Formula & Symmetry & Case & Theory & Remark & Result & experiment \\
\hline
Br$_{4}$HgPbTl$_{2}$ & C2/m, No. 12 & - & rev-vdW-DF2 & - & hole mass (harmonic mean over directions) 0.534 m_e & - \\
NiO$_{6}$SSr & P312, No. 149 & - & HSE06 & - & formation energy -1.48 eV per atom & - \\
BiMgZr & P4/nmm, No. 129 & - & HSE06 & - & density of states within about 0.2 eV of the Fermi level 0.209 states/eV per atom & - \\
Ag$_{2}$AsK$_{2}$PRb$_{2}$ & P1, No. 1 & P1 ordered phase, 67% dissimilar pairs & HSE06 & doubtful: it includes the strain energy of another functional's geometry & energy relative to the Pm order 0.110 meV/atom & - \\
Ag$_{8}$Cu & P$\bar{3}$m1, No. 164 & - & HSE06 & doubtful: it includes the strain energy of another functional's geometry & formation energy 0.03 eV per atom & - \\
Pd$_{3}$Se$_{6}$SnTe$_{2}$ & P1, No. 1 & - & PET-OMAD-S (machine-learned potential) & - & volume 21.5 Å³ per atom & - \\
C$_{9}$H$_{5}$N & P$\bar{1}$, No. 2 & - & rVV10 & - & volume 10.8 Å³ per atom & volume = 11.57 Å³/atom (173 K, diffraction) \\
Co$_{2}$FeNiPt$_{4}$ & P2/m, No. 10 & (100)-plane biaxial strain: -1% & PBEsol & - & longest distance from Ni to its first shell of neighbours 2.648 Å; strain normal to the (100) plane 0.983 % & - \\
ScHfAs & P4/nmm & on the lattice of ScHfSb & PET-OMAD-S (machine-learned potential) & - & elastic constant C44 38.42 GPa; Poisson's ratio (Hill average) 0.244; longitudinal speed of sound in a polycrystal 3.750 km/s; transverse speed of sound in a polycrystal 2.182 km/s; elastic Debye temperature 256.6 K & - \\
Br$_{3}$F & Cmc2$_{1}$, No. 36 & under an applied pressure of 2 GPa & rev-vdW-DF2 & - & volume 24.1 Å³ per atom & - \\
Cu$_{5}$Ir & Cmmm, No. 65 & - & SevenNet-0 (machine-learned potential) & - & volume 12.3 Å³ per atom & - \\
C$_{10}$H$_{10}$FeN$_{4}$O$_{10}$ & P$\bar{1}$, No. 2 & under an applied pressure of 1.5 GPa & HSE06 & - & calculated band gap 2.29 eV & - \\
Co$_{2}$NiPtRu$_{4}$ & Amm2, No. 38 & - & r2SCAN & - & formation energy 0.13 eV per atom & - \\
Hg$_{2}$InLiS$_{2}$Se$_{2}$ & P$\bar{4}$, No. 81 & - & r2SCAN & - & electron effective mass 0.14 electron masses & - \\
CuS$_{2}$SeSrY & Cmcm, No. 63 & - & WC & doubtful: it includes the strain energy of another functional's geometry & formation energy -1.77 eV per atom & - \\
BrC$_{5}$Cl$_{2}$I$_{2}$N & P2$_{1}$/c, No. 14 & - & r²SCAN+D3(BJ) & - & lowest optical phonon at the zone centre (negative if imaginary) 14.62 cm⁻¹; mean electronic relative permittivity 3.473; long-wavelength refractive index (mean over directions) 1.863 & - \\